First-principles data

Compound & Symmetry & System & measured & Functional & Remark & Computed energy gap [eV] \\
\hline
B1 NaH & - & -2.25% equibiaxial strain in (001), other strain components zero & - & HSE06@PBE & - & 4.93 \\
NiCdIn8 & C222, orthorhombic & - & - & LDA & - & 0.00 \\
ZrReS3Te & P3m1 & - & - & PBE+D3(BJ) & - & 0.00 \\
SiGe2 & Pnnm, orthorhombic & - & - & LDA (VWN) & - & 0.00 \\
ordered ZnAl1.5In0.5Se4 & C2, monoclinic & - & - & mBJ & - & 2.69 \\
Ca3SiO & Imma, orthorhombic & - & band gap = 0.87 eV (powder, diffuse reflectance) & AM05 & - & 0.00 \\
PbZrO3 & Pnma, orthorhombic & - & - & HSE06@PBE & - & 3.80 \\
ScZrVMn & Pmmm, orthorhombic & - & - & PBEsol & not the ground state & 0.00 \\
ordered GeS0.25Se1.75 & C2, monoclinic & (010) plane strained biaxially by +1% & - & HSE06@PBE & - & 2.63 \\
Y2ScAlO6 & P-6m2, hexagonal & - & - & HSEsol & - & 4.83 \\
Cu2BiSbTe4 & P21/m, monoclinic & - & - & r2SCAN+D3(BJ) & - & 0.31 \\
Pd2Ni3 & C2/m, monoclinic & AFM, alternating (010) planes & - & r2SCAN & - & 0.00 \\
Zr3N4 & I-43d & - & Zr3N4 (phase not stated): band gap = 2.2 eV (approximate value) & PBE0@PBE & - & 3.42 \\
BaPbZr2O6 & P4/mmm, tetragonal & - & - & HSE06@PBE & - & 4.74 \\
2H-WSe2 & P63/mmc & -4.5% biaxial strain in the (0001) plane, other dimensions held & unstrained WSe2 (layer-type, P63/mmc): band gap = 1.2 eV & GW (G0W0@PBE) & - & 1.05 \\
Ge3Si5 & Amm2 & - & - & HSE06@PBE & - & 1.00 \\
Fe2Pt3 & R-3m, rhombohedral & FM state & - & PW91 & - & 0.00 \\
ordered AlSe0.75S0.25 & P3m1, trigonal & - & - & PBE+D3+SOC & - & 1.17 \\
CdZnGeO4 & Imma, orthorhombic & - & - & PBEsol & - & 0.62 \\
ordered MgZr0.5Ti0.5O3 & P4/mmm, tetragonal & P = 5 GPa, initial space group Cmmm & - & PBE & - & 1.17 \\
BaTiO3 & P63/mmc, hexagonal & - & BaTiO3 (P4mm): band gap = 3.3 eV (n-type) & PBE & - & 1.74 \\
B1 GaN & - & +1.6% [111] uniaxial strain & unstrained GaN (P63mc): band gap = 3.44 eV (direct) & HSE06@PBE & - & 1.28 \\
ScAlO3 & R32, rhombohedral & +2% [0001] uniaxial strain & - & PBEsol & - & 4.39 \\
AgBiO2 & C2/m & - & - & HSE06@PBE & - & 2.23 \\
sphalerite-type CdSe & - & - & band gap = 1.7 eV (sphalerite, 300 K, direct) & HSE06@PBE & - & 1.25 \\
ScZnInO4 & R3m, rhombohedral & - & - & r2SCANh & - & 3.18 \\
Hf3SnS8 & - & sheet & - & HSE06 & - & 0.97 \\
CdAsTe3 & C2/m & -1% biaxial strain in the (001) plane & - & rev-vdW-DF2 & - & 0.00 \\
ordered In0.5Ga0.5As0.5Sb0.5 & R3m, rhombohedral & +1.5% [11-20] uniaxial strain & - & LDA & - & 0.00 \\
ordered Na0.5Li0.5AlO2 & Pc, monoclinic & (100) plane strained biaxially by +1% & - & WC & - & 3.86 \\
GePbC2 & P-6m2, hexagonal & - & - & rVV10 & - & 0.00 \\
Lu2PBi & R-3m & - & - & LDA & - & 0.00 \\